Calculated properties

| Crystal | Symmetry | measured | Method | K0 [GPa] |
|---|---|---|---|---|
| Na4AgAlTe4 | Pbca | - | r2SCAN+rVV10 | 19 |
| HgBe5I12 | C2 | - | r²SCAN | 8 |
| CuBe4O4F | P3m1 | - | r2SCAN+U | 191 |
| GaSi2Se | P3m1 | - | r2SCAN+rVV10 | 46 |
| LiLuF4 | Pnma | LiLuF4 (scheelite, I41/a): bulk modulus 85 GPa (298 K, Birch-Murnaghan fit, synchrotron powder XRD) | r²SCAN | 44 |
| Na2UF6 | P-3 | - | r2SCAN+U | 63 |
| KBaCu2Sb2 | P4mm | - | r2SCAN+rVV10 | 38 |
| Mg6Si4C4O7 | P-3m1 | - | r²SCAN | 186 |
| BaO2 | Pnnm | BaO2 (I4/mmm): bulk modulus 105 GPa | r²SCAN | 71 |
| Y2GeSe | R-3m | - | r²SCAN | 70 |
| ZnGaGeN3 | C222_1 | - | r²SCAN | 191 |
| In5Al4P9 | I-4m2 | - | r2SCAN+rVV10 | 80 |
| CoNi3P8 | R-3 | - | r²SCAN | 158 |
| α-Cu3V2O8 | P-1 | bulk modulus 52 GPa (high-pressure synchrotron X-ray diffraction) | r2SCAN+U | 78 |
| HfSn(BO3)2 | P-1 | - | r²SCAN | 61 |
| Ta3Al | Pm-3n | - | r²SCAN | 186 |